Benchmark for C22H14N2O2S (C2/c)

Volume. Calculations give 10.25 Å³/atom with r2SCAN+D3(BJ), 10.33 Å³/atom with r2SCAN+D4 and 10.3 Å³/atom with rVV10. In the lab it is 10.67 Å³/atom (293 K, diffraction).